According to HSE06, 1T-tin(IV) selenide in P-3m1, trigonal has a calculated smallest direct gap of 1.558 eV. Experiment gives it a smallest direct gap of 1.62 eV (optical measurement).
At the HSE06@PBE level, SnMg2GeN4 in Pc, monoclinic (+2% equibiaxial strain in (001), other strain components zero) shows a calculated smallest direct gap of 2.777 eV.
At the HSE06@PBE level, Ga2YLaO6 in P-3m1, trigonal shows a calculated smallest direct gap of 4.232 eV.
At the GW (G0W0 from PBE) level, BTO in Amm2, orthorhombic shows a calculated smallest direct gap of 4.082 eV. Measurements on BaTiO3 (P4mm) find a smallest direct gap of 3.05 eV (298 K, optical absorption).